DFT results

Compound & Space group & System & Theory & Remark & Result & experimental value \\
\hline
V & Im-3m & Na substituting for V, 1 in 32 & LDA & doubtful: it includes the strain energy of another functional's geometry & ΔE$_{sub}$ 3.84 eV & - \\
Ga$_4$Al$_4$N$_7$As & Cm & - & PET-OMAD-S (machine-learned potential) & - & G$_H$ 83.53 GPa; VRH-averaged elastic modulus E 212.6 GPa; Poisson's ratio (Hill) 0.273; Vickers hardness H$_V$ from an empirical formula 12.61 GPa & - \\
ordered In$_{0.4}$Al$_{0.6}$Sb & I-4m2 & (100) face, film 6.7 angstroms in thickness & AM05 & doubtful: the gap is so narrow that the bands may be crossed or inverted & theoretical smallest valence-to-conduction band gap at the same k-point 0.454 eV & - \\
monoclinic lanthanum orthoniobate & - & lanthanum-site vanadium, on 1 of 4 sublattice sites & PBEsol & - & a-axis lattice constant 7.127 Å; lattice parameter b 11.45 Å; lattice constant c 5.131 Å; average distance from the impurity site to the 8 nearest atoms 2.333 Å; ΔV$_{atom}$/V$_{atom}$ -5.733 % & - \\
Hf$_3$ZrBi$_2$As$_2$ & P3m1 & (11-20) face, film 7.8 angstroms in thickness & PBEsol & - & theoretical band gap 0.00 eV & - \\
Pt2PdAl & P4/mbm & Zn substituting for Al, 1 in 8 & HSE06 & doubtful: the cells may differ in a second way, such as a distortion that only some of them made, so their differences needn't come from the stated change & density of states N(E) averaged over approximately E$_F$ ± 0.4 eV 0.387 states/eV per atom & - \\
CuCd$_2$InSe$_4$ & Cm & - & HSE06 & - & theoretical band gap 0.68 eV & CuCd2InSe4 (alloy, F-43m): band gap 1.05 eV \\
RhAuSn$_2$ & P-3m1 & (11-20) face, film 10.4 angstroms in thickness & HSE06 & doubtful: it includes the strain energy of another functional's geometry & surface formation energy 1.06 J/m^2 & - \\
Pb$_2$SeO$_4$F$_2$ & C2/c & - & LDA & - & theoretical smallest valence-to-conduction band gap at the same k-point 2.863 eV & - \\
Ag$_2$Au$_6$Sn & Imm2 & - & SCAN & doubtful: it includes the strain energy of another functional's geometry & formation energy -0.03 eV atom⁻¹ & - \\
LaTa$_2$Ru$_3$ & P4/mmm & point defect Ru$_{i}^{0}$, 24-site supercell & PBEsol & - & density of states N(E) averaged over approximately E$_F$ ± 0.4 eV 0.645 states/eV per atom & - \\
Ga$_3$Al$_2$B$_3$P$_8$ & P222 & point defect B$_{Al}^{0}$, 32-atom supercell, elemental reference states & r²SCAN+D3(BJ) & - & E$_{form}$ 0.90 eV & - \\